DFT results

## Cd1 H5 Rb3 (space group I4/mcm)
r2SCAN+D4 results
static εr: 8

## cubic perovskite SrFeO₃ (space group Pm-3m), uniaxial strain ∥ [001]: +1.5%
HISS results
calculated Eg: 0.0 eV
measured: SrFeO3 (Pm-3m): band gap 0.0 eV (film, ellipsometry)

## Cd6 S1 Se5 (space group P31m)
DFT-r2SCAN results
mean atomic volume: 28 Å³/atom

## Pt2 Sn1 (space group I4/mmm)
LAK results
mean atomic volume: 20 Å³/atom

## ferroelectric LiNbO₃
DFT-PBEsol results
relative total energy (P4mm phase taken as zero): -76.06 meV/atom

## Hg2 Pd1 Y3 (space group P-3m1)
PET-OMAD-S (machine-learned potential) results
mean atomic volume: 23 Å³/atom

## In4 La3 S12 Y1 (space group Pm)
DFT-PBEsol results
speed of sound (shear waves, polycrystal): 2.200 km/s
Debye characteristic temperature from elastic data: 261.0 K

## Cu3 Ge1 Sr2 (space group R-3m)
DFT-PBEsol results
minimum optical phonon frequency ω_min at the Γ point (imaginary modes negative): 62.31 1/cm

## chalcopyrite CdSnAs2 (space group I-42d)
PET-OMAD-S (machine-learned potential) results
shear modulus (VRH average): 24.58 GPa
Hill Young's modulus EH: 64.02 GPa
stiffness matrix element C11: 75.81 GPa
stiffness matrix element C12: 43.71 GPa
stiffness matrix element C13: 43.31 GPa
stiffness matrix element C33: 73.41 GPa
measured: Young's modulus 75.3 GPa

## V1 W1 Zr2 (space group R-3m)
HISS results
near-Fermi-level density of states (DOS, window half-width ≈ 0.4 eV): 0.645 states/eV per atom
spin polarization near EF: -41.08 %
maximum local spin moment: 2.754 μ_B

## ZrCuAl (space group Imma)
DFT-PBEsol results
calculated Eg: 0.0 eV

## CaMgBiBr (space group R-3m), on the lattice of CaMgBiI
GW (G₀W₀@HSE06) results
calculated Eg: 2.3 eV